rhombohedral Na2MgMn3O8 (space group R-3m, no. 166) by GGA-PBE (remark: doubtful) → hole mass (harmonic mean over directions) 5.285 m_e
monoclinic CoGe (space group C2/m), +1.5% shear strain between [010] and [100] by vdW-DF-cx → theoretical band gap 0.00 eV; vs experiment: unstrained CoGe (P213): band gap 0 eV (metallic, no gap)
orthorhombic Sc2InAl3N6 (space group Amm2, no. 38), -2% (001) biaxial strain by PET-OMAD-S (machine-learned potential) → energy relative to the unstrained cell 9.549 meV/atom, mean in-plane stress, positive in tension -7.620 GPa
trigonal Fe2AsBr (space group P3m1, no. 156), P = 4 GPa by HSE06 → net moment 0.10 μB/atom
1T-PtSe2 (space group P-3m1, no. 164), +2% (0001) biaxial strain by LDA → density of states within about 0.2 eV of the Fermi level 0.248 states/eV per atom, energy relative to the unstrained cell 9.965 meV/atom, mean in-plane stress, positive in tension 4.110 GPa
cubic Na3As (space group Fm-3m, no. 225), -1% uniaxial deformation along [110] by HSE06@PBE → theoretical smallest direct gap 0.857 eV
BiSb3S6, two-dimensional crystal by GGA-PBE → theoretical band gap 0.88 eV
tetragonal Ba5Ni2CrO10 (space group I4/mmm, no. 139) by PBE+U → lattice constant a 5.537 Å, lattice constant c 19.01 Å
Pb3ZrTi2O9 (space group Pmm2), -4.5% biaxial strain in the (010) plane by HSE06 → theoretical band gap 3.11 eV
HfGe3O8 (space group P-4m2), at 12 GPa by HSE06@PBE → theoretical band gap 4.46 eV
γ′-Ni3Al (space group Pm-3m, no. 221) by GGA-PBEsol → density of states within about 0.2 eV of the Fermi level 0.900 states/eV per atom, mean Fermi velocity 2.423 10⁵ m/s, spin polarisation near the Fermi level -37.44 %, largest spin moment on one atom 0.232 μB; vs experiment: ordered moment 0.075 μB (cubic Cu3Au type (L1_2), for Ni, magnetisation)
RbCuMnN2 (space group P-4m2), at 6 GPa by r²SCAN+rVV10 → density of states within about 0.2 eV of the Fermi level 0.322 states/eV per atom, spin polarisation near the Fermi level 100 %, largest spin moment on one atom 3.259 μB
orthorhombic HfZrAl (space group Ima2, no. 46) by LDA → volume 19.5 Å³/atom
monoclinic HfCoSiGe (space group Pm, no. 6) by GGA-PBEsol → energy of formation -0.43 eV/atom
trigonal Ag2PbGeO4 (space group P-3m1, no. 164), P = 6 GPa by r²SCAN → volume 14.3 Å³/atom
orthorhombic Ti2CuAl (space group Cmmm, no. 65), +2.4% uniaxial deformation along [100] by r²SCAN → lattice constant a 5.529 Å, lattice constant b 7.658 Å, lattice constant c 2.868 Å, density 5.095 g/cm³, mean distance to the nearest neighbour 2.763 Å, shortest distance from Ti to its first shell of neighbours 2.763 Å